Calculated properties

compound; space group; system; expt.; method; volume per atom [Å³/atom]
CsSrF3; Pnma; -; -; r2SCAN+rVV10; 21.0
LiBe(SO4)F; Cc; -; -; HSE; 11.9
CaB2O4; C2/c, No. 15; nonmagnetic calculation; CaB2O4 (Pccn): volume = 10.35 Å³/atom (diffraction); r2SCAN+U; 9.3
Li2FeCl4; Cmmm; -; -; r²SCAN; 19.3